{"formula": "gamma-CaSO4", "sg": "#181", "xc": "r2SCAN meta-GGA", "ordinary refractive index": 1.507, "nc": 1.574, "observed": "refractive index = 1.501 (γ (soluble anhydrite), at 589 nm, in the basal plane), refractive index = 1.548 (γ (soluble anhydrite), hexagonal, at 589 nm, along c, may retain under 0.05 H2O)"}
{"formula": "tetragonal BeMgTe2", "sg": "#122", "xc": "r2SCAN meta-GGA", "ordinary refractive index": 2.447, "nc": 2.431}
{"formula": "monoclinic ordered Hf0.5Zr0.5Se0.5S2.5", "sg": "#6", "xc": "r2SCAN meta-GGA", "refractive index n for polarisation along θ = 3° from z, φ = 180° from x": 2.331, "index of refraction for b-polarized light": 2.881, "refractive index n for polarisation along θ = 87° from z, φ = 0° from x": 2.893}
{"formula": "rhombohedral Bi2TeS2", "sg": "#160", "xc": "r²SCAN and r²SCAN+rVV10", "ordinary refractive index": 4.160, "nc": 3.221}
{"formula": "Mg2InSbN4", "sg": "Pmn21", "xc": "r2SCAN meta-GGA", "refractive index for light polarized along the a axis": 2.385, "index of refraction for b-polarized light": 2.257, "nc": 2.368}
{"formula": "Ge2O3(SO4)", "sg": "Pmn21", "xc": "r²SCAN and r²SCAN+rVV10", "refractive index for light polarized along the a axis": 1.635, "index of refraction for b-polarized light": 1.561, "nc": 1.617}
{"formula": "CdZnTeSe", "sg": "R3m", "xc": "r²SCAN and r²SCAN+rVV10", "ordinary refractive index": 2.667, "nc": 2.671}
{"formula": "Mg2GaVO6", "sg": "R3", "xc": "r2SCAN meta-GGA", "ordinary refractive index": 2.203, "nc": 2.130}
{"formula": "tetragonal Zn4O3S", "sg": "#121", "xc": "r2SCAN meta-GGA", "ordinary refractive index": 2.203, "nc": 2.236}
{"formula": "monoclinic AgSeF5", "sg": "#9", "xc": "r2SCAN meta-GGA", "refractive index n for polarisation along θ = 47° from z, φ = 180° from x": 1.532, "index of refraction for b-polarized light": 1.664, "refractive index n for polarisation along θ = 43° from z, φ = 0° from x": 1.674}
{"formula": "rhombohedral As2Se2S", "sg": "#160", "xc": "r²SCAN and r²SCAN+rVV10", "ordinary refractive index": 5.515, "nc": 3.592, "observed": "As2Se2S (amorphous): refractive index = 2.7 (at 1550 nm)"}
{"formula": "rhombohedral RbCdN3O6", "sg": "#146", "xc": "r2SCAN meta-GGA", "ordinary refractive index": 1.663, "nc": 1.660}
{"formula": "rhombohedral Ta3SbP6O24", "sg": "#146", "xc": "r2SCAN meta-GGA", "ordinary refractive index": 1.808, "nc": 1.776}
{"formula": "CuBeGaSe3", "sg": "Cm", "xc": "r2SCAN meta-GGA", "index of refraction for b-polarized light": 2.731, "refractive index n for polarisation along θ = 40° from z, φ = 0° from x": 2.772, "refractive index n for polarisation along θ = 50° from z, φ = 180° from x": 2.809}
{"formula": "orthorhombic Li3SbS3", "sg": "#33", "xc": "r2SCAN meta-GGA", "refractive index for light polarized along the a axis": 2.144, "index of refraction for b-polarized light": 2.244, "nc": 2.339}
{"formula": "monoclinic ordered AgGaTe1.5Se0.5", "sg": "#5", "xc": "r2SCAN meta-GGA", "index of refraction for b-polarized light": 3.062, "refractive index n for polarisation along θ = 23° from z, φ = 180° from x": 3.069, "refractive index n for polarisation along θ = 67° from z, φ = 0° from x": 3.082}
{"formula": "monoclinic TaCu3TeSe2S", "sg": "#8", "xc": "r2SCAN meta-GGA", "refractive index n for polarisation along θ = 57° from z, φ = 180° from x": 2.591, "index of refraction for b-polarized light": 2.618, "refractive index n for polarisation along θ = 33° from z, φ = 0° from x": 2.661}
{"formula": "HfSeS", "sg": "P3m1", "xc": "r²SCAN and r²SCAN+rVV10", "ordinary refractive index": 3.217, "nc": 2.286}
{"formula": "rhombohedral Ag3PO4", "sg": "#161", "xc": "r2SCAN meta-GGA", "ordinary refractive index": 2.042, "nc": 2.051, "observed": "Ag3PO4 (P-43n): refractive index = 1.975 (powder, at 589 nm, grain immersion in index oils)"}
{"formula": "trigonal BiMg3Sb", "sg": "#156", "xc": "r²SCAN and r²SCAN+rVV10", "ordinary refractive index": 3.495, "nc": 3.740}
{"formula": "hexagonal Ta7BiO19", "sg": "#188", "xc": "r2SCAN meta-GGA", "ordinary refractive index": 2.317, "nc": 2.375}
{"formula": "Li2TeO4", "sg": "P4122", "xc": "r2SCAN meta-GGA", "ordinary refractive index": 1.766, "nc": 1.798}
{"formula": "Ge4SiS6", "sg": "Cc", "xc": "r²SCAN and r²SCAN+rVV10", "refractive index n for polarisation along θ = 82° from z, φ = 180° from x": 2.623, "index of refraction for b-polarized light": 2.743, "refractive index n for polarisation along θ = 8° from z, φ = 0° from x": 2.811}
{"formula": "tetragonal ordered AlSb0.5As0.5", "sg": "#122", "xc": "r2SCAN meta-GGA", "ordinary refractive index": 3.060, "nc": 3.060}
{"formula": "monoclinic Na(CH4ON2)Cl·H2O", "sg": "#5", "xc": "r2SCAN meta-GGA", "refractive index n for polarisation along θ = 24° from z, φ = 180° from x": 1.488, "index of refraction for b-polarized light": 1.504, "refractive index n for polarisation along θ = 66° from z, φ = 0° from x": 1.568}
{"formula": "AgMg2InS4", "sg": "I-42m", "xc": "r2SCAN meta-GGA", "ordinary refractive index": 2.206, "nc": 2.176}
{"formula": "triclinic TaSeO5", "sg": "#1", "xc": "r2SCAN meta-GGA", "refractive index n for polarisation along θ = 80° from z, φ = 146° from x": 1.842, "refractive index n for polarisation along θ = 61° from z, φ = −118° from x": 1.869, "refractive index n for polarisation along θ = 31° from z, φ = 38° from x": 1.925}
{"formula": "tetragonal Ga2TeSe2", "sg": "#109", "xc": "r²SCAN and r²SCAN+rVV10", "ordinary refractive index": 2.568, "nc": 2.478}
{"formula": "tetragonal Ti3ZnLa2O10", "sg": "#119", "xc": "r2SCAN meta-GGA", "ordinary refractive index": 2.322, "nc": 2.248}
{"formula": "hexagonal Ca3C3Se", "sg": "#187", "xc": "r2SCAN meta-GGA", "ordinary refractive index": 2.149, "nc": 2.530}
{"formula": "Sr4BiNTe", "sg": "I4mm", "xc": "r2SCAN meta-GGA", "ordinary refractive index": 2.722, "nc": 2.613}
{"formula": "ZnHfN2", "sg": "I-42d", "xc": "r2SCAN meta-GGA", "ordinary refractive index": 2.483, "nc": 2.543}